Computed values

Br6InPa (#12) by r²SCAN+rVV10 => cell volume per atom 37 Å³ per atom
ScB3O6 (C2) by r2SCAN meta-GGA => cell volume per atom 11 Å³ per atom
AuTe2Y6 (#189) by r²SCAN+rVV10 => cell volume per atom 27 Å³ per atom
C2O2Cl4 (P21/c) by r²SCAN+rVV10 => cell volume per atom 20 Å³ per atom [measured: volume = 20.43 Å³/atom (diffraction)]
MoCo2Zn (P4/mmm) by r2SCAN meta-GGA => cell volume per atom 13 Å³ per atom
Cs4La3PuTe8 (R-3m) by r²SCAN+rVV10 => cell volume per atom 42 Å³ per atom
CrSiZr (#129) by r2SCAN meta-GGA => cell volume per atom 17 Å³ per atom
CuNiScY (#216) by r2SCAN meta-GGA => cell volume per atom 18 Å³ per atom
CdLi6Pb (#166) by r2SCAN meta-GGA => cell volume per atom 18 Å³ per atom
Mg2CuAgAs2 (Pm) by r2SCAN meta-GGA => cell volume per atom 18 Å³ per atom
CaMgPt2Si2 (#164) by r2SCAN meta-GGA => cell volume per atom 18 Å³ per atom
U3ZrSb5 (P63/mcm) by r²SCAN+rVV10 => cell volume per atom 26 Å³ per atom
LaYGa2 (Fm-3m) by r2SCAN meta-GGA => cell volume per atom 25 Å³ per atom
O6ReSr2Y (#14) by r2SCAN meta-GGA => cell volume per atom 14 Å³ per atom
Al3IrZr2 (#194) by r2SCAN meta-GGA => cell volume per atom 17 Å³ per atom
AsCr3Cu2S8 (#166) by r2SCAN meta-GGA => cell volume per atom 17 Å³ per atom
NbPTi (#62) by r2SCAN meta-GGA => cell volume per atom 15 Å³ per atom
Ag3As2O8 (#2) by r2SCAN meta-GGA => cell volume per atom 14 Å³ per atom
AlRu5Si4 (#123) by r2SCAN meta-GGA => cell volume per atom 12 Å³ per atom
AuGe3La4 (#25) by r2SCAN meta-GGA => cell volume per atom 28 Å³ per atom
Cs2SbCl6 (I41/amd) by r²SCAN+rVV10 => cell volume per atom 30 Å³ per atom
C17H18N4S (#2) by r²SCAN+rVV10 => cell volume per atom 10 Å³ per atom
O9Ta2Te2 (#14) by r2SCAN meta-GGA => cell volume per atom 15 Å³ per atom [measured: volume = 14.55 Å³/atom (diffraction)]
Ti2VZn (#123) by r2SCAN meta-GGA => cell volume per atom 16 Å³ per atom
AlEu2H7 (#15) by r2SCAN meta-GGA => cell volume per atom 11 Å³ per atom
CaGeN (P4/nmm) by r2SCAN meta-GGA => cell volume per atom 16 Å³ per atom
AgRb3Se2 (#167) by r²SCAN+rVV10 => cell volume per atom 39 Å³ per atom
Al2CuGd (#65) by r2SCAN meta-GGA => cell volume per atom 19 Å³ per atom
Na3CeZr2S6 (C2/m) by r2SCAN meta-GGA => cell volume per atom 22 Å³ per atom
PbGdCuS3 (Cmcm) by r2SCAN meta-GGA => cell volume per atom 22 Å³ per atom
Mo4Si3Ta (#140) by r2SCAN meta-GGA => cell volume per atom 15 Å³ per atom
Mo6Fe11C5 (C2/m) by r2SCAN meta-GGA => cell volume per atom 11 Å³ per atom